Computed values

When Al8RhTi2 (P4/mmm, #123) is calculated with HSE06 hybrid DFT, the calculated band gap is 0.00 eV. When spinel zinc gallate (+3% uniaxial strain along [110]) is calculated with B1WC, the calculated band gap is 3.93 eV. When Hg4ZnMgSe4Te2 (Cm, #8) (at 4 GPa) is calculated with HSE06 hybrid DFT, the calculated band gap is 0.92 eV. When Sc2LiGa3 (P3m1) is calculated with DFT (PBEsol), the calculated band gap is 0.00 eV. We ran GW (G₀W₀@HSE06) on AlHg2CuSe4 (I-4, #82) (on the lattice of CuHg2AlS4) and found that its calculated band gap is 1.20 eV. We ran HISS on SnIrNiTi (I-4m2, #119) (remark: doubtful) and found that its calculated band gap is 0.53 eV. We ran GW (G₀W₀@HSE06) on Ca2OTe (P4/nmm, #129) and found that its calculated band gap is 3.56 eV. When KHI2 (I4/mcm, #140) is calculated with DFT (PBEsol), the calculated band gap is 3.76 eV. We ran HISS on HfZrGe2Sb2 (P4mm, #99) (on the lattice of ZrNbGe2Sb2) and found that its calculated band gap is 0.00 eV. We ran r2SCAN meta-GGA on HgPtW (P4/nmm, #129) (on the lattice of WPtAg) and found that its calculated band gap is 0.00 eV. As measured, ZnHOF (Pna21) has an optical gap of 3.25 eV (298 K, indirect transition assumed in Tauc analysis, UV-Vis Tauc plot). We ran DD-r²SCANH on ZnHOF (R3m, #160) (started as R3m) and found that its calculated band gap is 7.61 eV. We ran DFT (PBEsol) on SnCd4GeO8 (C2/m, #12) (+0.5% biaxial strain in the (010) plane) and found that its calculated band gap is 0.23 eV. When PdPtTiY (F-43m, #216) (on the lattice of YScPtPd) is calculated with optB86b-vdW, the calculated band gap is 0.00 eV. We ran HSE06 hybrid DFT on Hg2Zr3Hf (P4mm, #99) (on the lattice of HfZr3Pt2) and found that its calculated band gap is 0.00 eV. In the lab, YCuOSe (tetragonal, P4/nmm) at ambient pressure shows an optical gap of 2.58 eV (powder, direct, diffuse reflection). When YCuOSe (P4/nmm) (at 10 GPa) is calculated with DD-PBE0, the calculated band gap is 2.75 eV. We ran HISS on CuPdRb2Cl6 (Fm-3m, #225) and found that its calculated band gap is 0.00 eV. When SnSi4 (Imma, #74) (on the lattice of GeSi4) is calculated with HSE06 hybrid DFT, the calculated band gap is 0.00 eV. We ran PBE0 on MgKRbH4 (I4mm, #107) and found that its calculated band gap is 5.10 eV. We ran PBEsol+DMFT on SrTiPt2Ga (I-4m2) (-1.5% biaxial strain in the (001) plane) and found that its calculated band gap is 0.00 eV. When TlKH2Br4 (I422, #97) (on the lattice of KTlH2Cl4) is calculated with r²SCAN+SOC, the calculated band gap is 3.10 eV. We ran r²SCAN+D3(BJ) on SnInAlSrO6 (R3, #146) (-1% biaxial strain in the (11-20) plane) and found that its calculated band gap is 3.56 eV. We ran HSE06 hybrid DFT on Hg2Cd4S3TeSe2 (Cm, #8) and found that its calculated band gap is 0.72 eV. When AlCdAuTe3 (Cm, #8) is calculated with HISS, the calculated band gap is 1.11 eV. In the lab, TiS3 (P21/m) shows an optical gap of 1.0 eV (rounded literature value). We ran HSE06+D3(BJ) on titanium trisulfide (P21/m, #11) and found that its calculated band gap is 1.06 eV. Measurements on AlAs (zincblende, F-43m) at ambient pressure find a band gap of 2.15 eV (300 K, indirect, excitonic gap, photoluminescence). When wurtzite aluminum arsenide (at 1 GPa) is calculated with HSE03, the calculated band gap is 2.24 eV. We ran HSE06 hybrid DFT on Mn3Nb2Sc (P4/mmm, #123) and found that its calculated band gap is 0.00 eV. When NiFe3Zr8 (P422, #89) is calculated with HSEsol, the calculated band gap is 0.00 eV. When vanadium digermanide (I4/mmm, #139) (+1.8% shear strain between [001] and [110]) is calculated with r²SCAN+D3(BJ)-ATM, the calculated band gap is 0.00 eV. When As2TlO4F (C2/m) is calculated with B3PW91, the calculated band gap is 2.46 eV. When K2ZnGeCl6 (R3) is calculated with B3LYP, the calculated band gap is 5.20 eV. We ran HISS on Nb5TaAsSb5 (Imm2, #44) and found that its calculated band gap is 0.00 eV. We ran HSE06 hybrid DFT on BiAlGaSb (Cc, #9) and found that its calculated band gap is 0.43 eV.